Volume: calculated and measured

yellow-phase CsSnI3 (Pnma)
- calculated, r2SCAN: 45.45 Å³/atom
- calculated, HSE06: 45.91 Å³/atom
- calculated, PBEsol: 42.69 Å³/atom
- expt.: 43.59 Å³/atom (300 K, diffraction)

Bi4O3(BO3)2 (P21/c)
- calculated, HSE06: 13.8 Å³/atom
- calculated, LDA: 13 Å³/atom
- calculated, PBEsol: 13.45 Å³/atom
- expt.: 13.55 Å³/atom (diffraction)

Pb2V2O5(SeO3)2 (P-1)
- calculated, PBE0: 14.4 Å³/atom
- calculated, LDA: 13.16 Å³/atom
- calculated, PBEsol: 13.85 Å³/atom
- expt.: 14.04 Å³/atom (293 K, diffraction)

Am (Fm-3m)
- calculated, r2SCAN: 33.74 Å³/atom
- expt.: 29.30 Å³/atom (diffraction)

CaTe2O5 (P21/c)
- calculated, LDA: 15.7 Å³/atom
- calculated, HSE06: 17.49 Å³/atom
- calculated, r2SCAN: 17.09 Å³/atom
- expt.: 16.87 Å³/atom (293 K, diffraction)

SiC6N4H8F6 (Cmmm)
- calculated, r2SCAN+rVV10: 9.02 Å³/atom
- expt.: 9.47 Å³/atom (293 K, diffraction)

BaVS3 (Cmc21)
- calculated, CHGNet 0.3.0 (machine-learned potential): 22.29 Å³/atom
- calculated, PBEsol: 20.83 Å³/atom
- calculated, r2SCAN: 23.34 Å³/atom
- expt.: 21.73 Å³/atom (diffraction)

C4H4O2 (P21)
- calculated, LDA: 8.791 Å³/atom
- calculated, HSE06+D3: 10.2 Å³/atom
- calculated, rVV10: 9.851 Å³/atom
- expt.: 10.67 Å³/atom (226 K, diffraction)
- expt.: 10.46 Å³/atom (154 K, diffraction)
- expt.: 10.77 Å³/atom (262 K, diffraction)
- expt.: 10.73 Å³/atom (262 K, diffraction)

C10H8N4 (P-1)
- calculated, r2SCAN+rVV10: 9.6 Å³/atom
- expt.: 10.21 Å³/atom (190 K, diffraction)
- expt.: 10.44 Å³/atom (298 K, diffraction)

goosecreekite (CaAl2Si6O16·5H2O)
- calculated, r2SCAN: 11.36 Å³/atom
- expt.: 11.36 Å³/atom (diffraction)

C4H7BF2N2O2 (P21/c)
- calculated, r2SCAN+rVV10: 8.95 Å³/atom
- expt.: 9.56 Å³/atom (120 K, diffraction)

fluorite-type LuH2
- calculated, HSE06: 10.57 Å³/atom
- calculated, LDA: 9.925 Å³/atom
- calculated, PBE: 10.5 Å³/atom
- expt.: 10.62 Å³/atom (diffraction)